Formula & Case & Functional & Result & lab value \\
\hline
bcc Cu & - & PBE+D3 & electronic DOS in a window of about ±0.2 eV centered on the Fermi energy 0.304 states/eV per atom; Fermi-surface average of vF 10.88 10⁵ m/s; structural energy difference ΔE relative to the fcc phase 48.88 meV/atom & - \\
B1 GdN & under an applied pressure of 12 GPa & PBEsol & electronic DOS in a window of about ±0.2 eV centered on the Fermi energy 0.083 states/eV per atom; DOS spin polarization near EF 50.17 %; largest on-site spin moment 6.806 μ_B & GdN (Fm-3m): ordered moment 7 μB (film, 79.4 nm, for Gd, SQUID saturation magnetisation) \\